* La-Ni-Cu compound LaNi3Cu2 [P6/mmm, No. 191]: r2SCAN meta-GGA unit-cell edge length a 5.049 Å, length of lattice vector c 3.926 Å, ρ_calc 8.467 g/cm³, average nearest-neighbor distance ⟨d_NN⟩ 2.524 Å
* PtZnC4N4 [P4_2/mcm, No. 132]: HSE06 hybrid DFT unit-cell edge length a 5.444 Å, length of lattice vector c 13.28 Å, ρ_calc 3.077 g/cm³, average nearest-neighbor distance ⟨d_NN⟩ 1.315 Å; vs measured: a = 5.359, c = 13.455 Å (single crystal, 291 K, single-crystal X-ray diffraction)